DFT results

## IrCo₅ in C2/m, no. 12
PBEsol results
V/N: 11.1 A^3/atom

## GeC₅Si₂ in Cm, no. 8, -1% uniaxial strain parallel to [100]
r2SCAN results
a-axis length: 9.766 Å
b: 2.991 Å
cell parameter along the c axis: 5.229 Å
density: 4.160 g/cm^3
mean nearest-neighbour distance: 1.740 Å
smallest first-neighbour distance of carbon: 1.569 Å

## HfZrSe4 in Pc
HSE03 results
theoretical energy gap: 0.79 eV

## CdZnO₂ in R3m, no. 160
r2SCAN results
theoretical min. direct gap: 0.348 eV

## TiW₂NbO₈ in P2/m, no. 10, biaxially strained by +2% in the (010) plane
PBEsol results
D(E) averaged from about 0.4 eV below to about 0.4 eV above E_F: 0.467 states/eV per atom
E_strain: 12.65 meV/atom
average in-plane stress (tensile positive): 9.269 GPa

## AgSbS2 in R3m
PBEsol results
wavenumber of the lowest-lying optical phonon at the Brillouin zone centre (negative if imaginary): 42.65 cm-1

## RuWCN in Pmm2
SevenNet-l3i5 (machine-learned potential) results
wavenumber of the lowest-lying optical phonon at the Brillouin zone centre (negative if imaginary): -319.5 cm-1

## Zr₂PtNiSi₄ in Pm, no. 6, biaxially strained by -1% in the (001) plane
PET-OMat-S (machine-learned potential) results
E_strain: 2.120 meV/atom
average in-plane stress (tensile positive): -2.253 GPa

## SnMoSe₄ in P3̄m1, no. 164, pressure: 2 GPa
PBE+D3(BJ) results
D(E) averaged from about 0.4 eV below to about 0.4 eV above E_F: 0.284 states/eV per atom

## Cs₆ZnSnSe₆ in Cm, no. 8
PBEsol results
mean first-shell distance ⟨R⟩ for the Se site: 2.532 Å

## rocksalt strontium sulphide in Fm3̄m, no. 225, pressure: 6 GPa
LDA results
directionally averaged hole effective mass (harmonic mean): 0.473 m_e

## Sr2ZnTeO6 in C2/m, +1.5% biaxial strain in the (001) plane
PBEsol results
E_strain: 3.950 meV/atom
average in-plane stress (tensile positive): 3.533 GPa

## Bi₅SbSe₃Te₃ in P3m1, no. 156
r2SCAN+rVV10 results
V/N: 32.0 A^3/atom

## Bi₄Sb₂Te₉, sheet
PBE+D3 results
remark: doubtful
E_vac − E_CBM: 4.32 eV

## α2-trititanium aluminide, -0.5% uniaxial strain parallel to [0001]
r2SCAN+rVV10 results
E_strain: 0.263 meV/atom
applied uniaxial stress (σ > 0 for tension): -0.996 GPa

## Ag₂PbSbI in P3m1, no. 156
LDA results
remark: doubtful: the gap is so narrow that the bands may be inverted
directionally averaged hole effective mass (harmonic mean): 0.245 m_e

## LaNiLi in P6̄2m, no. 189
PET-OMat-S (machine-learned potential) results
Hill-averaged shear modulus G_H: 18.20 GPa
E_VRH: 48.06 GPa
C11: 62.42 GPa
C12: 27.07 GPa
C13: 39.01 GPa
C33: 73.02 GPa

## NiZnGa₄ in C2/m, no. 12, biaxially strained by -2.25% in the (001) plane, cell otherwise fixed
MACE-MPA-0 (machine-learned potential) results
E_strain: 9.094 meV/atom
average in-plane stress (tensile positive): -4.070 GPa

## GeSb₂SeTe₃, sheet, isotropic in-plane strain of -2.4%
PBEsol results
directionally averaged hole effective mass (harmonic mean): 0.240 m_e
E_strain: 10.30 meV/atom
mean in-plane 2D stress (positive = tensile): -3.204 N/m

## MgGa₂SiO₆ in P6̄m2, no. 187
PBE results
V/N: 10.4 A^3/atom

## Cd₃Hg₃SeTe₅ in Cm, no. 8
Stillinger-Weber (force field) results
V/N: 32.9 A^3/atom

## Pb₂SeTe in P3m1, no. 156
PBE results
density: 6.276 g/cm^3
mean nearest-neighbour distance: 3.027 Å
a-axis length: 5.374 Å
cell parameter along the c axis: 6.568 Å
average distance from the Pb site to its 4 nearest neighbors: 3.098 Å

## In₂Mn₅C₃ in R3̄m, no. 166
PBE results
V/N: 11.9 A^3/atom

## LiPdGa₂ in Fm3̄m, no. 225, biaxially strained by +0.8% in the (001) plane
AM05 results
wavenumber of the lowest-lying optical phonon at the Brillouin zone centre (negative if imaginary): 132.7 cm-1

## AgFeO2 in R-3m
PET-OMat-S (machine-learned potential) results
V/N: 11.8 A^3/atom
measured: volume = 12.39 Å³/atom (diffraction)

## ZrMoS₄, sheet, isotropic in-plane strain of +2.4%
PBE results
E_vac − E_CBM: 6.18 eV

## CuPt-ordered InGaSb₂, pressure: 6 GPa
LDA results
V/N: 28.0 A^3/atom

## Ti4Se5Te3 in Pm, on the lattice of Mo4Se5Te3
PBEsol results
D(E) averaged from about 0.4 eV below to about 0.4 eV above E_F: 0.634 states/eV per atom

## HfNbTi₂O₈ in P2, no. 3
MACE-MPA-0 (machine-learned potential) results
wavenumber of the lowest-lying optical phonon at the Brillouin zone centre (negative if imaginary): 67.51 cm-1

## La₂PbSnO₆ in R3̄, no. 148
SevenNet-l3i5 (machine-learned potential) results
remark: without LO-TO splitting
highest optical phonon frequency at Γ: 565 cm-1

## SnSi3C2Ge2 in Pm, at 20 GPa
PBEsol results
V/N: 13.4 A^3/atom

## VHfS₂Se₂ in P3̄m1, no. 164
LDA (VWN) results
net magnetic moment μ: 0.18 μB/atom